DFT results

HfPd2Al (P6_3/mmc) by PET-OMAD-S (machine-learned potential) → minimum optical phonon frequency ω_min at the Γ point (imaginary modes negative) 82.87 1/cm
In5P4As (R-3m) by DFT (PBEsol) (remark: doubtful) → near-Fermi-level density of states (DOS, window half-width ≈ 0.2 eV) 0.467 states/eV per atom
Mg2Cd2S3Se (R3m), same cell size and shape as Mg2Zn2S3Se by DFT (PBEsol) → hole conductivity effective mass (directional harmonic mean) 0.465 m_e, median optical transition energy 6.397 eV
GeBi2Se4 (R-3m), ε_biax = -0.8% in the (0001) plane by DFT (PBEsol) → a-axis length 3.828 angstrom, unit-cell edge length c 40.51 angstrom, volumetric mass density 7.816 g cm⁻³, avg. NN distance rNN 2.774 angstrom, distance from selenium to the closest atom in its first coordination shell 2.663 angstrom, maximum distance from Se to its first-shell neighbors 3.008 angstrom
C22H24Te4 (P-1) by rVV10 (remark: doubtful) → electron effective mass 5.12 m_e
Ga3N2P (R32) by rVV10 → V/N 20.0 Å³/atom
NaRuO3 (R-3c) by SevenNet-l3i5 (machine-learned potential) (remark: not the ground state) → elastic stiffness c44 25.26 GPa, maximum zone-centre vibrational frequency of the computational cell 636.6 1/cm, Poisson's ratio (Voigt–Reuss–Hill average) 0.376, longitudinal sound velocity vl (polycrystalline) 6.222 km s⁻¹, S-wave velocity of the polycrystalline material 2.773 km s⁻¹, Debye temperature from elastic wave velocities 416.8 K
La2InO2 (I4/mmm) by HSEsol+SOC → near-Fermi-level density of states (DOS, window half-width ≈ 0.2 eV) 0.560 states/eV per atom
hafnium(IV) chloride (P2/c) by rev-vdW-DF2 → V/N 27.0 Å³/atom [experiment: volume 27.35 Å³/atom (diffraction)]
PtCu3Al (Imm2), +1.12% shear strain between [001] and [100] by MACE-MPA-0 (machine-learned potential) → ΔE vs. the undeformed cell 0.263 meV per atom, shear stress τ 0.573 GPa
PdAsSe (P2_13) by MACE-MPA-0 (machine-learned potential) → E_form -0.37 eV per atom
Au2CuSn (Fm-3m) by PET-OMat-S (machine-learned potential) → minimum optical phonon frequency ω_min at the Γ point (imaginary modes negative) 70.98 1/cm
KAlBiH (P3m1) by r2SCAN meta-GGA → hole conductivity effective mass (directional harmonic mean) 0.142 m_e, VRH shear modulus G 16.95 GPa, E_VRH 41.55 GPa, elastic stiffness c11 69.25 GPa, elastic stiffness c12 20.36 GPa
Ti2NiZn5 (I4/mmm) by DFT (PBEsol) → near-Fermi-level density of states (DOS, window half-width ≈ 0.2 eV) 0.680 states/eV per atom
In6WO12 (R-3), ε_biax = +1.5% in the (11-20) plane by DFT (PBEsol) → V/N 12.5 Å³/atom [experiment: unstrained In6WO12 (R-3): volume 12.19 Å³/atom (diffraction)]
LaPt5As (P4/mmm) by PET-OMat-S (machine-learned potential) → E_form -0.59 eV per atom